## KLuFe₆O₈ (R3̄)
DFT (r2SCAN) results
maximum site-projected spin moment: 3.620 μ_B

## MgGdAl₂ (Pnma)
PBE+U results
maximum site-projected spin moment: 7.040 μ_B

## copper(II) diselenite (C2/c), -1.5% biaxial strain in the (010) plane
r2SCAN+D3(BJ) results
remark: not the ground state
maximum site-projected spin moment: 0.647 μ_B
energy relative to the unstrained structure: 1.348 meV per atom
average of the two in-plane principal stresses (tension taken as positive): -0.840 GPa
expt.: unstrained CuSe2O5 (monoclinic, C2/c): ordered moment 0.52 μB (single crystal, for Cu, 6 K, single-crystal neutron diffraction)

## Rb₂LiCo₃F₁₂ (C2/m)
DFT (r2SCAN) results
maximum site-projected spin moment: 3.220 μ_B